DFT-r2SCAN run on orthorhombic CsAuF4 (Immm, no. 71) finished: b-axis lattice constant = 6.643 angstrom, ρ_calc = 5.945 g cm⁻³, mean separation ⟨d⟩ between cesium and its 12 closest neighbors = 3.201 angstrom
HSE06+D3 run on orthorhombic HgO finished: b-axis lattice constant = 5.714 angstrom, c-axis lattice parameter = 3.626 angstrom, ρ_calc = 10.45 g cm⁻³ [experiment: a = 6.613, b = 5.521, c = 3.522 Å (diffraction, on the paper's own axes), density 11.23 g/cm³ (orthorhombic)]